hexagonal MgY2Te4 (P-6m2) ((0001) plane strained biaxially by -1%) was studied in HSE06@PBE, where its theoretical bandgap equals 1.85 eV.

Within SevenNet-l3i5 (machine-learned potential), trigonal TiTaAl2 (P3m1) ((0001) plane strained biaxially by -2.4%) is found to have a cell volume per atom of 16.7 A^3/atom.

trigonal La3FeAl2O9 (P-3m1) (shear strain of +1.8% between the [1-100] and [11-20] directions) was studied in PBE, where its average nearest-neighbour interatomic distance equals 2.065 angstrom, its shortest Fe nearest-neighbour distance equals 1.984 angstrom and its first-shell Fe bond distance (max.) equals 2.004 angstrom.

Within r2SCAN+rVV10, hexagonal WSeTe (P-6m2) (remark: doubtful: it includes the strain energy of another functional's geometry) is found to have a ΔEf of -0.29 eV per atom.

Within PBEsol, rhombohedral HgZnSSe (R3m) (uniaxial strain ε = -2.4% along [0001]) is found to have an E(ε) − E(0) of 3.629 meV atom⁻¹ and a σ (uniaxial, tension positive) of -1.935 GPa.

In the lab, CoSi (P213) shows a C11 of 345.3 GPa (single crystal, 300 K), a C12 of 131.3 GPa (single crystal, 300 K) and a C44 of 118.5 GPa (single crystal, 6.5 K, sound velocities). Within PBE, epsilon-cobalt monosilicide is found to have an isotropic shear modulus μ (Hill approximation) of 116.1 GPa, a polycrystalline Young's modulus (Hill) of 296.1 GPa, a C11 of 365.6 GPa, a C12 of 146.0 GPa, a C44 of 120.5 GPa and a νH of 0.275.

orthorhombic Pt3Mg3SnSb (Pmm2) was studied in PBE, where its cell volume per atom equals 18.6 A^3/atom.

orthorhombic PtPdCl8 (Imm2) was studied in RPBE, where its ΔEf equals -0.40 eV per atom.

Within LDA, Ge2CO2 (I-4m2) (-0.8% biaxial strain in the (001) plane) is found to have an E(ε) − E(0) of 1.426 meV atom⁻¹ and an avg. in-plane stress (+ = tension) of -2.521 GPa.

Experimentally, Si3N4 (P63/m) has a highest zone-centre phonon of 1047 cm⁻¹ (Raman). Within r²SCAN, β-silicon nitride (P6_3/m) (remark: without LO-TO splitting) is found to have a highest Γ-point phonon frequency of 1069 1/cm.

Within PBE+D3(BJ), monoclinic ordered Ge1.5Si1.5N4 (Pm) (biaxially strained by +2.4% in the (100) plane, cell otherwise fixed) is found to have a conduction-band effective mass of 0.35 m0.

Within SevenNet-0 (machine-learned potential), tetragonal Ba2MnCoO6 (P4/mmm) is found to have a cell volume per atom of 12.8 A^3/atom.

tetragonal Ba2SnPbO6 (P4/mmm) was studied in MACE-MPA-0 (machine-learned potential), where its ΔEf equals -2.07 eV per atom.

In experiments on PtBi2 (Pa-3), the volume is 25.08 Å³/atom (diffraction). Within PBE, trigonal PtBi2 (platinum dibismuthide) (P-3m1) (C2/m symmetry prior to optimization) is found to have a cell volume per atom of 28.6 A^3/atom.

Within MACE-MPA-0+D3(BJ) (machine-learned potential), monoclinic K2LaLuTe4 (C2/m) is found to have a lowest optical-branch frequency at the BZ center (negative for an imaginary mode) of 51.14 1/cm.

Bi3Te2S (P-3m1) (-2.4% biaxial strain in the (0001) plane) was studied in PBE+D3, where its E(ε) − E(0) equals 8.948 meV atom⁻¹ and its avg. in-plane stress (+ = tension) equals -1.883 GPa.

Within mBJ, In2GaAlO6 (R3) is found to have a conduction-band effective mass of 0.33 m0.

CrAl3O6 (R3) (at 6 GPa) was studied in PBE (remark: doubtful: the k-points may have missed a band edge, or a crossing of bands), where its conduction-band effective mass equals 2.82 m0.

Lu4OsFe6Ge6 (Im-3m) was studied in PBE, where its cell volume per atom equals 15.6 A^3/atom.

A 2D sheet of ordered SnSe0.5S1.5 (isotropic in-plane strain of +1.5%) was studied in PBE (remark: without LO-TO splitting), where its highest Γ-point phonon frequency equals 318 1/cm.

Within PBEsol, BaPbGe2O6 (P4/mmm) is found to have a lowest optical-branch frequency at the BZ center (negative for an imaginary mode) of 51.66 1/cm.

Within B3LYP, orthorhombic ZrSi3O8 (Cmmm) is found to have a theoretical minimum vertical band gap of 5.117 eV.

orthorhombic GePt3S4 (Pmmm) was studied in LDA, where its crystal density equals 8.691 g/cm3, its average nearest-neighbour interatomic distance equals 2.311 angstrom, its cell parameter a equals 3.415 angstrom, its lattice parameter b equals 3.504 angstrom, its lattice parameter c equals 12.55 angstrom and its avg. NN distance at the Ge site (4 neighbors) equals 2.466 angstrom.

Within PBEsol, monoclinic ordered Cd0.5Zn0.5Te (Cm) is found to have a cell volume per atom of 31.0 A^3/atom.

ZrTiO4 (C2/m) (+1.6% uniaxial strain along [010]) was studied in PBE, where its conduction-band effective mass equals 2.16 m0.

When In0.5Ga0.5As (alloy, F-43m) is measured, the band gap is 0.75 eV. Within r2SCAN+D3(BJ), monoclinic ordered In0.5Ga0.5As (Cm) is found to have a theoretical bandgap of 0.31 eV.

Within PBE, delafossite AgTaN2 (R-3m) (+1% biaxial strain in the (0001) plane) is found to have a conduction-band effective mass of 0.36 m0.

monoclinic Cu2SnHfO4 (Cm) (using the Cu2SnGeO4 cell parameters) was studied in LDA, where its theoretical bandgap equals 0.00 eV.

Experiment gives GeZrO4 (I41/a) a highest zone-centre phonon of 802 cm⁻¹ (powder, Raman spectroscopy). Within r²SCAN, tetragonal GeZrO4 (P-4m2) (remark: without LO-TO splitting) is found to have a highest Γ-point phonon frequency of 713 1/cm.

Within SCAN, Ga2NP (P-4m2) (-1.2% uniaxial strain along [100]) is found to have a theoretical bandgap of 0.00 eV.

Measurements on unstrained MgSiO3 (orthoenstatite, Pbca) find a density of 3.209 g/cm³. Within PBE, rhombohedral MgSiO3 (magnesium metasilicate) (R32) (uniaxial strain ε = +2.4% along [1-100]) is found to have a cell parameter a of 4.973 angstrom, a lattice parameter c of 12.86 angstrom, a crystal density of 3.692 g/cm3, an average nearest-neighbour interatomic distance of 1.851 angstrom, a shortest Si nearest-neighbour distance of 1.805 angstrom and a first-shell Si bond distance (max.) of 1.853 angstrom.

tetragonal SrCaSn2O6 (P4/mmm) was studied in SevenNet-l3i5+D3(BJ) (machine-learned potential), where its cell volume per atom equals 13.4 A^3/atom.